First-principles data

GGA-PBE run on In4AlP4As [Cm] finished: density = 4.415 g/cm³, average nearest-neighbor distance = 2.511 Å, lattice parameter a = 21.72 Å, cell parameter along the b axis = 4.173 Å, c = 5.906 Å, β (conventional cell) = 105.7 degrees
GGA-PBE run on antiperovskite Fe3GaN, no spin finished: atomic volume = 10 Å³ per atom
GGA-PBE run on low cristobalite (silica) finished: atomic volume = 15 Å³ per atom [observed: volume 14.36 Å³/atom (301 K, diffraction)]
PBE+D3(BJ) run on hafnium ditelluride (HfTe2) [P-3m1, #164] finished: atomic volume = 29 Å³ per atom
PBE+U run on Na2VMo2O8 [P-1, #2] finished: lattice parameter a = 5.184 Å, cell parameter along the b axis = 5.903 Å, c = 6.266 Å
GGA-PBE run on ordered YSc0.5In0.5N2 [R3m, #160], -1.2% biaxial strain in the (0001) plane finished: lattice parameter a = 3.346 Å, c = 32.81 Å, density = 6.163 g/cm³, average nearest-neighbor distance = 2.346 Å, shortest Y–neighbor distance in the first coordination shell = 2.381 Å, maximum distance from Y to its first-shell neighbors = 2.422 Å
GFN1-xTB (tight binding) run on zinc-blende aluminum phosphide, +1.12% shear strain between [110] and [001] finished: strain energy per atom = 0.411 meV per atom, shear stress τ = 0.546 GPa
PET-MAD-S 1.6 (machine-learned potential) run on Li2PdAu [Fm-3m, #225] finished: atomic volume = 14 Å³ per atom
PET-OMAD-S (machine-learned potential) run on InGaPAs [P3m1] finished: atomic volume = 24 Å³ per atom
GGA-PBEsol run on SrAg2BiP [I4mm, #107], on the lattice of SrPd2BiP finished: DOS within ~0.2 eV of EF = 0.353 states/eV per atom
PBE0 run on CrVO3 [R32] finished: net spin moment = 0.0 Bohr magnetons per atom
GGA-PBEsol run on ordered In0.4Ga0.2Al0.4As [Imm2, #44] finished: atomic volume = 25 Å³ per atom
MS2 run on Mo4Se7S, sheet, -1% biaxial strain in its plane finished: calculated Eg = 1.6 eV
PET-OMat-S (machine-learned potential) run on YbSnWO6 [P4mm, #99] finished: lowest optical phonon frequency at Γ (imaginary shown as negative) = -92.06 cm^-1
GGA-PBE run on TiCSi2O8 [C2, #5] finished: atomic volume = 13 Å³ per atom
PET-OMat-S (machine-learned potential) run on Ta3Zr3Sb2 [Pmm2, #25] (remark: without LO-TO splitting) finished: highest-frequency Γ mode without LO–TO splitting = 248 cm^-1